Al2N4ScY in No. 160
functional: mBJ
electron effective mass m*: 0.44 m₀

Ag4Al3 in Immm
functional: HSE
computed energy band gap: 0.00 eV

Sr6SiGeO2 in Imm2, at 1.5 GPa
functional: PET-OMAD-S (machine-learned potential)
lowest Γ-point phonon frequency excluding acoustic modes (imaginary reported as negative): 14.58 1/cm

HfNiPd in No. 107
functional: r2SCAN+rVV10
atomic volume: 15.2 Å^3/atom

Al2PN in P-4m2
functional: LDA
atomic volume: 14.4 Å^3/atom

CrB-type SiSr
functional: optB88-vdW
mean density of states in a window of roughly ±0.2 eV centred on E_F: 0.376 states/eV per atom

AsGa2Sb in No. 25
functional: PET-OMAD-S (machine-learned potential)
bulk modulus B: 55 GPa

CaInOY2 in No. 123
functional: r²SCAN
product of resistivity and electron mean free path along the c direction: 38.22 10⁻¹⁶ Ω m²

Bi3Ga5InP3 in No. 156
functional: MACE-MPA-0 (machine-learned potential)
lowest Γ-point phonon frequency excluding acoustic modes (imaginary reported as negative): 19.52 1/cm

Pt2S3Te in No. 156
functional: rVV10
mean density of states in a window of roughly ±0.2 eV centred on E_F: 0.229 states/eV per atom
polycrystalline shear modulus in the Voigt-Reuss-Hill approximation: 30.97 GPa
Young's modulus E in the Hill approximation: 77.49 GPa
elastic constant C11: 164.2 GPa
elastic constant C12: 52.39 GPa
elastic constant C13: 34.99 GPa

Au2ReTi3 in No. 123
functional: HSE
bulk modulus B: 155 GPa

Cd2SSe3Zn2 in No. 156
functional: LDA
remark: doubtful: it includes the strain energy of another functional's geometry
enthalpy of formation: -0.60 eV atom⁻¹

RbAlSi in P-6m2
functional: GGA-PBEsol
electron effective mass m*: 0.27 m₀

hexagonal Si2Y, +1.6% [0001] uniaxial strain
functional: optB88-vdW
atomic volume: 19.5 Å^3/atom
lab value: unstrained Si2Y (P6/mmm): volume 17.53 Å³/atom (diffraction)

Pb3S2Se in No. 15
functional: GGA-PBEsol
bulk modulus B: 57 GPa

LaP2Zn2 in No. 139, using the LaCu2P2 cell parameters
functional: r²SCAN
product of resistivity and electron mean free path along the c direction: 12.03 10⁻¹⁶ Ω m²

LaGa3Al in I4mm
functional: MACE-MPA-0 (machine-learned potential)
atomic volume: 20.7 Å^3/atom

SrAl2O4 in Fd-3m
functional: MACE-MPA-0 (machine-learned potential)
atomic volume: 11.9 Å^3/atom
lab value: SrAl2O4 (P21): volume 13.71 Å³/atom (diffraction)

GeSi6C in P-42m, on the lattice of SnSi6C
functional: r²SCAN
mean NN distance: 2.187 angstrom
average nearest-neighbor distance at the 4-coordinate Ge site: 2.406 angstrom

Mg2N2OSSc2 in No. 139
functional: HSE
atomic volume: 12.3 Å^3/atom

CaHf3O8Sr in No. 8
functional: SevenNet-l3i5 (machine-learned potential)
bulk modulus B: 112 GPa

CuHfMoTi in No. 99, using the HfTiMoPd cell parameters
functional: r²SCAN
remark: without LO-TO splitting
highest phonon wavenumber at q = 0 (without LO–TO splitting): 255 1/cm

CsFH2Sr in No. 123, biaxially strained by +3% in the (001) plane, cell otherwise fixed
functional: HSE
computed min. direct gap: 3.846 eV

BaBi2LaNi2 in No. 164
functional: HSE
bulk modulus B: 61 GPa